Simulation summary

According to hybrid DFT (HSE06), CaNiSn3 in I4mm has a volume per atom of 23.7 Å^3/atom.

At the MS-PBEl level, La2 Ni1 Si3 in Pmm2, #25 (lattice parameters set to Sr₂NiSi₃ values) shows a calculated E_gap of 0.00 eV.

At the DFT (r2SCAN) level, Au2 Ga2 Se1 Te3 in C2, #5 ((001) in-plane biaxial strain of -2.4%) shows a distance from tellurium to the furthest atom in its first coordination sphere of 2.733 Å and a perpendicular strain ε⊥ along the (001) normal of 2.647 %.

According to HSEsol, In2AuAg in Fm-3m has a calculated E_gap of 0.00 eV.

At the vdW-DF2 level, Ag2 Nb5 O16 Ta1 in P1, #1 shows a calculated E_gap of 1.83 eV.

At the DFT (LDA) level, V1 W3 in P4/mmm, #123 shows an elastic stiffness constant C33 of 529.4 GPa, an elastic stiffness constant C44 of 128.2 GPa, a ν_VRH of 0.305, an isotropic aggregate VP of 5.402 km s⁻¹, a transverse sound velocity vt of the polycrystalline aggregate of 2.863 km s⁻¹ and a Debye temperature derived from elastic moduli of 388.8 K.

According to DFT (PBEsol), La1 Ni1 Si2 in R-3m, #166 has a D(E) averaged from about 0.2 eV below to about 0.2 eV above EF of 0.403 states/eV per atom, a Fermi velocity averaged over the Fermi surface of 5.280 10⁵ m/s, a direction-averaged Drude plasma frequency of 4.251 eV, an ωp (basal plane) of 4.478 eV, a ħω_p,c of 3.757 eV and an orientation-averaged ρλ product of 15.33 10⁻¹⁶ Ω m².

At the DFT (LDA) level, Ca1 Cs1 I4 Rb1 in I4mm, #107 shows a volume per atom of 45.0 Å^3/atom.

According to DFT (LDA), Ge1 P1 Ru2 Sc1 in I4mm, #107 has a ΔHf of -0.82 eV atom⁻¹.

According to DFT (LDA), Ge5SSe3Te in R3m (remark: doubtful: it relaxed to a cell whose proportions differ from the given one's by over 8%) has a volume per atom of 22.2 Å^3/atom.

At the r2SCAN+D3(BJ) level, HgAl4As4S in R3m shows an electron effective mass m* of 0.17 m_0.

At the DFT (r2SCAN) level, Al2 Ga3 P5 in I-4m2, #119 shows a unit-cell edge length a of 3.865 Å, a cell parameter along the c axis of 27.30 Å, a volumetric mass density of 3.405 g/cm³ and an average nearest-neighbour interatomic distance of 2.365 Å.

According to AM05, TaS in R-3m has a lowest zone-centre optic mode frequency (negative when imaginary) of 121.8 cm⁻¹.

According to MACE-MPA-0 (machine-learned potential), Cu2 In1 Rh1 in I-4m2, #119 (remark: without LO-TO splitting) has a top zone-centre optical mode of 196 cm⁻¹.

According to PET-OMat-S (machine-learned potential), La1 Sc1 Se2 in P4/mmm, #123 has a volume per atom of 25.2 Å^3/atom.

At the r2SCAN+D3(BJ) level, In2 O7 Si2 in P2₁/c, #14 shows a volume per atom of 11.8 Å^3/atom. Experiment gives In2 O7 Si2 (C2/m) a volume of 11.89 Å³/atom (300 K, diffraction).